vdW-DF3-opt1 predicts that Pd5Y2Si2 in P4/mmm, no. 123 has a volume of 16.9 Å³ per atom.
r²SCAN gives Mo2CrNbC2N2 in P-3m1, no. 164 (ε_[11-20] = +3%, uniaxial) a density of states within about 0.4 eV of the Fermi energy of 0.405 states/eV per atom, an energy difference ΔE with respect to the unstrained lattice of 12.87 meV/atom and a uniaxial tensile stress (negative in compression) of 13.69 GPa.
GGA-PBEsol predicts that Sc2VPO8 in I-4m2 (at 6 GPa) (remark: doubtful: two programs disagree under PBEsol) has a reciprocal of the direction-averaged inverse hole effective mass of 4.904 m0.
HSE predicts that Al2PtRh2IrMn2 in P-4m2, no. 115 has an E_form of -1.00 eV/atom.
HSE06+D3 gives CH5NO2 in Pc, no. 7 (remark: doubtful: two programs disagree under rVV10) a cell parameter a of 3.733 Å. When it is measured, a = 3.775, b = 4.674, c = 9.095 Å (single crystal, 200 K, single-crystal X-ray diffraction, on the paper's own axes).
HSE12 gives MnN (manganese mononitride) in I4/mmm, no. 139 a calculated energy gap of 0.00 eV.
HSE predicts that PdCoPt6Fe8 in P-1, no. 2 (under an applied pressure of 5 GPa) has a net magnetization of 1.94 μ_B/atom.
G0W0+BSE gives C2H3AuClN in P21/m, no. 11 (under an applied pressure of 0.5 GPa) a ground-state direct-exciton binding energy of 1.104 eV, an energy of the first bright exciton of 4.621 eV and a refractive index at λ = 589 nm from the Bethe–Salpeter equation of 1.918.
WC gives Mn2Hg2SeTe3 in P3m1, no. 156 a calculated energy gap of 0.00 eV.
r2SCAN+rVV10 predicts that β-tin monosulfide (+1.6% strain along the [010] axis, no transverse cell relaxation) has a median of the optical transition energies of 2.913 eV, an energy difference ΔE with respect to the unstrained lattice of 0.859 meV/atom and a uniaxial tensile stress (negative in compression) of 0.794 GPa.
HSE predicts that Li3NbO4 (lithium orthoniobate) in I-42m, no. 121 has a m_e* of 2.23 m0.
GGA-PBEsol predicts that AgNi2VS4 in P-42m (-1% biaxial strain in the (001) plane) has a lattice strain Δd/d_0 of the (001) planes of 0.644 %.
HSE06+BSE gives SiGeO4 in I-4 a ground-state direct-exciton binding energy of 1.476 eV and a refractive index at λ = 589 nm from the Bethe–Salpeter equation of 1.644.
r²SCAN gives TiMo4Ge3 in I4/mmm a density of states within about 0.2 eV of the Fermi energy of 0.772 states/eV per atom, a shear modulus (VRH average) of 60.69 GPa, a VRH-averaged elastic modulus E of 164.2 GPa, an elastic constant C11 of 313.1 GPa, an elastic constant C12 of 55.55 GPa and an elastic constant C13 of 175.0 GPa.
MACE-MPA-0 (machine-learned potential) gives Mo2VHfN2 in Amm2, no. 38 an E_form of -0.69 eV/atom.
GGA-PBEsol gives Ge4SSe2Te in I-42m, no. 121 an E_form of 0.08 eV/atom.